Calculated properties

According to PBEsol+D3(BJ), Pb substituting for Ga in In3GaSe2S2 [P3m1] (under -3% of biaxial strain in the (0001) plane, 1 in 4) (remark: doubtful) has a theoretical largest spacing between adjacent energy levels near the Fermi level of 0.705 eV.

Experimentally, undoped MgTe (β, wurtzite, P63mc) has a band gap of 3.49 eV (direct). According to HSEsol, neutral H at an interstitial site in wurtzite magnesium telluride (36-atom host supercell) has a theoretical largest spacing between adjacent energy levels near the Fermi level of 2.893 eV and a maximum site-projected spin moment of 0.092 μ_B.

At the PBE0 level, a neutral In vacancy in rhombohedral ScInN₂ [R-3m] (28-atom host supercell) (remark: doubtful: the moment doesn't fit the electron count, so bands are partly filled on this k-mesh) shows a theoretical largest spacing between adjacent energy levels near the Fermi level of 2.859 eV, a theoretical E_gap (HOMO-LUMO) of 0.000 eV, a total magnetic moment per cell of 1.25 μ_B and a maximum site-projected spin moment of 0.179 μ_B.

Experiment gives undoped MoTe2 (P63/mmc) a band gap of 1.0 eV (single crystal, resistivity versus temperature). At the PBE0 level, a neutral Te self-interstitial in 2H-molybdenum ditelluride (24-atom host supercell) (remark: doubtful: the cells may differ in a second way, such as a distortion that only some of them made, so their differences needn't come from the stated change) shows a theoretical largest spacing between adjacent energy levels near the Fermi level of 0.834 eV and a theoretical E_gap (HOMO-LUMO) of 0.834 eV.

According to DFT (PBE), trigonal SnSi₃C₄ [P3m1] (+1.5% biaxial strain in the (0001) plane, indexed on the ordered cell) has a theoretical largest spacing between adjacent energy levels near the Fermi level of 1.245 eV and a theoretical E_gap (HOMO-LUMO) of 1.245 eV.

At the MS2 level, monoclinic Ge₃Si₃N₈ [C2] shows a theoretical largest spacing between adjacent energy levels near the Fermi level of 3.059 eV and a theoretical E_gap (HOMO-LUMO) of 3.059 eV.

According to r2SCAN+rVV10, an In dopant on a Hf site in rhombohedral cadmium hafnate [R3c] (1 in every 6 substituted) (remark: doubtful: the moment doesn't fit the electron count, so bands are partly filled on this k-mesh) has a theoretical largest spacing between adjacent energy levels near the Fermi level of 2.812 eV and a theoretical E_gap (HOMO-LUMO) of 0.000 eV.

According to r2SCAN+rVV10, monoclinic Sn₂Si₃Ge₅ [Cm] has a theoretical largest spacing between adjacent energy levels near the Fermi level of 0.437 eV and a theoretical E_gap (HOMO-LUMO) of 0.437 eV.

At the HSE06 hybrid DFT level, monoclinic Hf₂TiVO₈ [P2/m] (remark: doubtful) shows a theoretical largest spacing between adjacent energy levels near the Fermi level of 2.842 eV.

According to PBE+D3(BJ), CsRbO6Cl2 [R3m] has a theoretical largest spacing between adjacent energy levels near the Fermi level of 5.335 eV and a theoretical E_gap (HOMO-LUMO) of 5.335 eV.

At the PBE0@PBE level, TaNbO5 [Pmm2] shows a theoretical largest spacing between adjacent energy levels near the Fermi level of 4.655 eV and a theoretical E_gap (HOMO-LUMO) of 4.655 eV.

At the revTPSS level, rock-salt MgS [Fm-3m] shows a theoretical largest spacing between adjacent energy levels near the Fermi level of 3.056 eV and a theoretical E_gap (HOMO-LUMO) of 3.056 eV.

In the lab, undoped MgSnN2 (alloy, Fm-3m) shows a band gap of 2.3 eV. According to HSEsol, a neutral Mg-on-Sn antisite in rhombohedral magnesium tin nitride [R3m] (28-atom host supercell) (remark: doubtful) has a theoretical largest spacing between adjacent energy levels near the Fermi level of 0.569 eV.

At the DFT-LDA level, an As dopant on a Te site (site 2 of 4) in monoclinic In₃Ga₃Se₂Te₄ [Cm] (1 in every 12 substituted) shows a theoretical largest spacing between adjacent energy levels near the Fermi level of 0.229 eV and a theoretical E_gap (HOMO-LUMO) of 0.000 eV.

According to vdW-DF-cx, Si substituting for B (site 1 of 3) in Al2B3N4P [Imm2] (6.67% Si) has a theoretical largest spacing between adjacent energy levels near the Fermi level of 0.832 eV and a theoretical E_gap (HOMO-LUMO) of 0.000 eV.

In the lab, undoped Si (phase not stated) shows a band gap of 1.17 eV (near 0 K). According to DFT (PBEsol), Ga substituting for Si in Si [I41/amd] (under +1% of biaxial strain in the (001) plane, 1 in 54) has a theoretical largest spacing between adjacent energy levels near the Fermi level of 0.202 eV and a theoretical E_gap (HOMO-LUMO) of 0.000 eV.

In experiments on undoped GaP (zincblende, F-43m), the band gap is 2.25 eV (300 K). According to HSE06@PBE, a neutral P-on-Ga antisite in cubic gallium phosphide (32-atom host supercell) has a theoretical largest spacing between adjacent energy levels near the Fermi level of 0.958 eV and a theoretical E_gap (HOMO-LUMO) of 0.524 eV.

When undoped CuGaO2 (R-3m) is measured, the band gap is 2.55 eV (powder, optical absorption). At the PBEsol+D3(BJ)-ATM level, a neutral Cu vacancy in delafossite copper gallium oxide [R-3m] (28-atom host supercell) shows a theoretical largest spacing between adjacent energy levels near the Fermi level of 1.438 eV and a theoretical E_gap (HOMO-LUMO) of 0.000 eV.

According to r2SCAN+rVV10, monoclinic Al₂PAs [Pm] has a theoretical largest spacing between adjacent energy levels near the Fermi level of 1.604 eV and a theoretical E_gap (HOMO-LUMO) of 1.604 eV.

At the revPBE level, γ-lithium aluminate shows a theoretical largest spacing between adjacent energy levels near the Fermi level of 4.836 eV and a theoretical E_gap (HOMO-LUMO) of 4.836 eV.

In experiments on undoped WO3 (phase not stated), the band gap is 2.7 eV (indirect, approximate). At the DFT-LDA level, a Nb dopant on a W site in orthorhombic tungsten trioxide [Pmmn] ((100)-oriented, in-plane biaxial strain of -1%, 1 of 8 sites doped) (remark: doubtful) shows a theoretical largest spacing between adjacent energy levels near the Fermi level of 0.682 eV.

According to DFT-LDA, a neutral N vacancy (next to 1 Al) in In2AlN3 [Imm2] (30-atom cell) has a theoretical largest spacing between adjacent energy levels near the Fermi level of 1.697 eV and a theoretical E_gap (HOMO-LUMO) of 0.000 eV.

According to DFT (PBEsol), a Sb dopant on a Hf site in a sheet of hafnium diselenide (1 in every 12 substituted) has a theoretical largest spacing between adjacent energy levels near the Fermi level of 0.636 eV and a theoretical E_gap (HOMO-LUMO) of 0.000 eV.

According to DFT (PBE), a neutral In-on-Al antisite in tetragonal ZnAlInSe₄ [I-4] (35-atom host supercell) has a theoretical largest spacing between adjacent energy levels near the Fermi level of 1.375 eV and a theoretical E_gap (HOMO-LUMO) of 1.375 eV.